We ran PET-MAD-S 1.6 (machine-learned potential) on Ag2CuAl (P3m1, no. 156) (uniaxial strain ε = -1.6% along [11-20]) and found that its volume per atom is 15.3 Å³/atom.
When ordered Cd0.5Zn0.5Te (P-4m2, no. 115) (uniaxial strain ε = -1% along [100]) is calculated with PBEsol, the strain energy E_s is 0.554 meV per atom and the σ (uniaxial, tension positive) is -0.510 GPa.
We ran r2SCAN on Ca2PH (P-6m2, no. 187) (at 6 GPa) and found that its a-axis lattice constant is 4.550 Å, its length of lattice vector c is 5.313 Å, its calculated density is 1.955 g/cm3, its mean distance to the closest neighbouring atom is 2.627 Å and its ⟨d_NN⟩ (Ca site, 5-fold coordination) is 2.639 Å.
We ran PBE on SrZnRuO4 (I4mm, no. 107) and found that its density of states N(E) averaged over approximately E_F ± 0.2 eV is 0.466 states/eV per atom.
When TiWO5 (Amm2, no. 38) is calculated with PBEsol, the volume per atom is 12.9 Å³/atom.
We ran rSCAN on TaPdGe (P4/nmm, no. 129) and found that its density of states N(E) averaged over approximately E_F ± 0.2 eV is 0.620 states/eV per atom.
We ran PBEsol on TiW2S3Se3 (P3m1, no. 156) and found that its density of states N(E) averaged over approximately E_F ± 0.2 eV is 0.339 states/eV per atom.
We ran PET-OMAD-S (machine-learned potential) on Se (P3121, no. 152) (at 4.5 GPa) and found that its H − H(C2/m) is -47.60 meV per atom.
When TiCu (P63/mmc, no. 194) is calculated with r2SCAN (remark: doubtful), the volume per atom is 16.2 Å³/atom. Experiment gives TiCu (P4/mmm) a volume of 14.08 Å³/atom (diffraction).
We ran MACE-MPA-0 (machine-learned potential) on Sn2CGe (P-4m2) and found that its elastic stiffness c44 is 34.02 GPa, its Poisson's ratio from the Hill-averaged bulk and shear moduli is 0.346, its empirical-model Hv is 4.029 GPa, its polycrystalline longitudinal sound velocity is 4.339 km s⁻¹, its aggregate shear-wave velocity V_S is 2.107 km s⁻¹ and its θ_D from the mean sound velocity is 250.6 K.
We ran PBE on Sr2ScTaO6 (P4/mmm, no. 123) and found that its volume per atom is 13.5 Å³/atom.
We ran revPBE on BaSrIrO4 (I4mm, no. 107) and found that its computed bandgap energy is 0.00 eV.